First-principles data

Sr2MgLi (space group P4mm) by r2SCAN => resistivity times mean free path, ρλ (along c) 28.34 10⁻¹⁶ Ω m²
HfVCSi (space group Pmn2_1) by PET-MAD-S 1.6 (machine-learned potential) (remark: without LO-TO splitting) => top optical phonon 676 cm-1
HfZr2Se6 (space group R-3) by rVV10 => volume 26.0 Å³/atom
Ir4Bi4TeSe3 (space group R3) by PET-OMAD-S (machine-learned potential) => volume 21.5 Å³/atom
CsY2TlSe4 (cesium yttrium thallium selenide) (space group P-6m2) by PET-MAD-S 1.6 (machine-learned potential) => energy of formation -1.84 eV/atom
CuAl2-type diiron boride by PBEsol => volume 8.6 Å³/atom; vs observed: volume = 9.24 Å³/atom (diffraction)
Lu-Pd-Al compound Lu2PdAl6 (space group P-3m1) by PBEsol => energy of formation -0.51 eV/atom
W-Ru compound WRu (space group Pmma), same cell size and shape as WPt by PBEsol => mean distance to the nearest neighbour 2.714 Å, mean distance from the Ru site to its 12 nearest neighbours 2.776 Å
In3BiSb4O12 (space group P1) by HSE06 => computed band gap 3.23 eV
BiSI (space group C2/m) by DSH => computed band gap 2.42 eV; vs observed: BiSI (Pnma): band gap = 1.59 eV
Mo2Sn3Ge (space group Fmm2), on the lattice of Mo2Sn3Pb by r2SCAN => lowest optical phonon at the zone centre (negative if imaginary) 86.49 cm⁻¹
MgCdHg2S4 (magnesium cadmium mercury sulfide) (space group I-42m) by PBEsol (remark: doubtful) => mean lattice thermal conductivity at 300 K 1.576 W/(m K), lattice thermal conductivity across the c axis at 300 K 1.747 W/(m K), lattice thermal conductivity along the c axis at 300 K 1.235 W/(m K), mean lattice thermal conductivity at 300 K with a single isotope of each element 1.589 W/(m K), mean electronic relative permittivity 7.397, long-wavelength refractive index (mean over directions) 2.720
TiSeTe (space group P63mc) by r²SCAN+D3(BJ) => volume 25.1 Å³/atom
HgZn4Te5 (space group I-4m2) by HSE06 => volume 30.2 Å³/atom
Zr2ScFe3Pt6 (space group C2/m) by PBEsol => net moment 0.54 μB/atom
Y2InN (yttrium indium nitride) (space group C2/m) by HSE06 => computed band gap 0.00 eV
Ba2GaTaO6 (space group Fm-3m) by AK13 (remark: doubtful) => hole mass (harmonic mean over directions) 1.549 m_e
Sc2SiGeSe6 (space group R3), (0001) plane strained biaxially by -3% by r²SCAN+D3(BJ) => lowest optical phonon at the zone centre (negative if imaginary) 85.84 cm⁻¹
Ca2Cu2PAs (space group P-6m2), +1.6% uniaxial strain along [1-100], other dimensions held by PBEsol => density of states within about 0.2 eV of the Fermi level 0.152 states/eV per atom, energy relative to the unstrained cell 2.714 meV/atom, uniaxial stress, positive in tension 2.878 GPa
La3SnO (lanthanum tin oxide) (space group Pm-3m), (001) plane strained biaxially by +1.6% by PBEsol => lowest optical phonon at the zone centre (negative if imaginary) 90.63 cm⁻¹
RbCsMgBrCl3 (space group I4mm), (001) plane strained biaxially by +2% by PBEsol+D3(BJ)+SOC => lowest optical phonon at the zone centre (negative if imaginary) 47.40 cm⁻¹
SrCaLa4C2Sn2 (space group I4/mmm) by HSE06 => bulk modulus 59 GPa
Sr2Ni2In3Sn3 (space group C2) by PBEsol => longitudinal speed of sound in a polycrystal 3.699 km/s, transverse speed of sound in a polycrystal 1.889 km/s, elastic Debye temperature 219.0 K
TaWMo2N4 (space group Amm2) by PBEsol+DMFT => largest lasting moment of a d shell in the paramagnet 0.092 μB, largest instantaneous moment of a d shell 1.691 μB, mass enhancement of the quasiparticles 1.073
alpha-VIr (space group Cmmm) by HSEsol => volume 13.2 Å³/atom; vs observed: volume = 13.67 Å³/atom (diffraction)
Pb4SnSSe4 (space group R3m) by revPBE0 => computed smallest direct gap 1.231 eV
La-Rh-Zn compound La2Rh3Zn (space group R-3m) by PET-MAD-S 1.6 (machine-learned potential) => lowest optical phonon at the zone centre (negative if imaginary) 64.68 cm⁻¹
Ni-Pt-Ag-Bi compound Ni2PtAg3Bi6 (space group R-3), (0001) plane strained biaxially by +1% by PBEsol => density of states within about 0.4 eV of the Fermi level 0.418 states/eV per atom, energy relative to the unstrained cell 1.846 meV/atom, mean in-plane stress, positive in tension 1.278 GPa
NiY2GeO6 (space group R-3) by r²SCAN+rVV10 => volume 10.8 Å³/atom
Mg3Cd3S4Se2 (space group P4mm) by HSE12 => computed smallest direct gap 2.442 eV
Ru-Cu-Al compound RuCu4Al5 (space group P4/mmm) by PBEsol => elastic constant C33 221.2 GPa, elastic constant C44 106.5 GPa, Poisson's ratio (Hill average) 0.294, longitudinal speed of sound in a polycrystal 6.159 km/s, transverse speed of sound in a polycrystal 3.325 km/s, elastic Debye temperature 470.2 K
La-Ag-In compound La2Ag3In (space group Cm) by PET-OMat-S (machine-learned potential) => energy of formation -0.38 eV/atom